{"compound": "Al4Cu3Ru", "space_group": "P4/mmm", "method": "MACE-MPA-0 (machine-learned potential)", "elastic constant C44 [GPa]": 78.49, "Voigt-Reuss-Hill Poisson ratio ν_VRH": 0.310, "polycrystalline longitudinal sound velocity [km s⁻¹]": 5.965, "speed of sound (shear waves, polycrystal) [km s⁻¹]": 3.128, "Debye temperature from elastic wave velocities [K]": 439.7}
{"compound": "K2Mn2STeSe", "space_group": "Cm", "method": "MACE-MPA-0 (machine-learned potential)", "volume per atom [Å³ per atom]": 30.0}
{"compound": "B2MgSe4", "space_group": "I4/m", "method": "DFT-LDA", "volume per atom [Å³ per atom]": 19.1}
{"compound": "AsSe2", "space_group": "C2/m", "system": "under 4 GPa", "method": "r²SCAN+D3(BJ)", "longest center-to-vertex distance in the Se coordination polyhedron [angstrom]": 2.663, "volumetric strain [%]": -11.08}
{"compound": "GeLaMn", "space_group": "Pmmn", "system": "AFM ↑↑↓↓", "method": "HSE06 hybrid DFT", "DOS near EF (about ±0.4 eV) [states/eV per atom]": 0.492, "spin polarisation in the vicinity of the Fermi level [%]": 2.24, "highest spin moment of any atom [Bohr magnetons]": 3.816, "observed": "GeLaMn (P4/nmm): ordered moment = 2.41 μB (for Mn, 280 K, neutron powder diffraction)"}
{"compound": "B2Co9Ge4", "space_group": "I-42m", "method": "PBEsol+DMFT", "computed bandgap [eV]": 0.00}
{"compound": "C2Hf4SeTe", "space_group": "P-6m2", "method": "rVV10", "remark": "doubtful: it includes the strain energy of another functional's geometry", "formation enthalpy [eV atom⁻¹]": -0.93}
{"compound": "LaMnRuSi2", "space_group": "F222", "method": "HSE06 hybrid DFT", "remark": "doubtful: it includes the strain energy of another functional's geometry", "formation enthalpy [eV atom⁻¹]": -0.75}
{"compound": "MgSbSr", "space_group": "I4/mmm", "method": "vdW-DF-cx", "remark": "doubtful: it includes the strain energy of another functional's geometry", "formation enthalpy [eV atom⁻¹]": -0.84}
{"compound": "alpha-CdO4U", "system": "biaxially strained by +3% in the (0001) plane", "method": "r²SCAN+SOC", "direction-averaged hole mass mh (harmonic mean) [m_0]": 1.858, "total energy per atom referenced to zero strain [meV per atom]": 13.56, "average in-plane normal stress (+ tensile, − compressive) [GPa]": 5.447}
{"compound": "Pb3S2Sn3Te4", "space_group": "Pm", "system": "uniaxial [100] strain of +1%", "method": "HSE06 hybrid DFT", "length of lattice vector a [angstrom]": 7.744, "lattice parameter b [angstrom]": 4.408, "lattice parameter c [angstrom]": 10.99, "mass per unit volume [g cm⁻³]": 6.870, "⟨dNN⟩ [angstrom]": 2.909, "minimum first-shell distance around Sn [angstrom]": 2.677}
{"compound": "HfIrO6Sr2", "space_group": "C2/m", "method": "r²SCAN+D3(BJ)", "volume per atom [Å³ per atom]": 12.8}
{"compound": "beta-indium monoselenide", "system": "uniaxial [0001] strain of -2%", "method": "DFT-LDA", "min. optical phonon freq. at Γ (imag. as negative) [cm-1]": 22.69}
{"compound": "BiCa2CdP", "space_group": "Cmc21", "system": "uniaxial [100] strain of -1.5%", "method": "r2SCAN meta-GGA", "total energy per atom referenced to zero strain [meV per atom]": 1.760, "applied uniaxial stress (σ > 0 for tension) [GPa]": -1.321}
{"compound": "1T-silicon ditelluride", "system": "uniaxial [11-20] strain of -1.5%", "method": "r²SCAN+D3(BJ)", "DOS near EF (about ±0.2 eV) [states/eV per atom]": 0.389, "avg. Fermi velocity vF [10⁵ m/s]": 5.250, "total energy per atom referenced to zero strain [meV per atom]": 0.933, "applied uniaxial stress (σ > 0 for tension) [GPa]": -0.806}
{"compound": "Co2Fe5Ni5", "space_group": "C2/m", "method": "EAM (force field)", "remark": "doubtful: it relaxed to a cell whose proportions differ from the given one's by over 8%; without LO-TO splitting", "highest phonon wavenumber at q = 0 (without LO–TO splitting) [cm-1]": 305}
{"compound": "FeGe2Lu", "space_group": "Cmcm", "system": "biaxially strained by -4.5% in the (001) plane", "method": "DFT (PBEsol)", "DOS near EF (about ±0.2 eV) [states/eV per atom]": 0.820, "total energy per atom referenced to zero strain [meV per atom]": 23.50, "average in-plane normal stress (+ tensile, − compressive) [GPa]": -6.292}
{"compound": "Ag3BrI2", "space_group": "Imm2", "method": "GFN1-xTB (tight binding)", "speed of sound (shear waves, polycrystal) [km s⁻¹]": 1.234, "Debye temperature from elastic wave velocities [K]": 127.8}
{"compound": "GaRhZr", "space_group": "Pnma", "method": "vdW-DF-C09", "volume per atom [Å³ per atom]": 16.8}
{"compound": "cherepanovite (rhodium monoarsenide)", "system": "uniaxial [001] strain of -0.8%", "method": "PET-OMAD-S (machine-learned potential)", "total energy per atom referenced to zero strain [meV per atom]": 0.432, "applied uniaxial stress (σ > 0 for tension) [GPa]": -1.107}
{"compound": "C5FeO5", "space_group": "C2/c", "system": "-2.4% biaxial strain in the (100) plane", "method": "HSE06+D3", "computed bandgap [eV]": 4.88}
{"compound": "Bi2GeS2Te2", "space_group": "Pmm2", "method": "optB88-vdW", "volume per atom [Å³ per atom]": 32.0}
{"compound": "Lu2MoW", "space_group": "P4mm", "method": "MACE-MPA-0 (machine-learned potential)", "volume per atom [Å³ per atom]": 21.3}
{"compound": "monoclinic benzene (C6H6)", "space_group": "P21/c", "system": "+3% equibiaxial strain in (001), other strain components zero", "method": "r²SCAN+D3(BJ)-ATM", "total energy per atom referenced to zero strain [meV per atom]": 0.803, "average in-plane normal stress (+ tensile, − compressive) [GPa]": 0.397}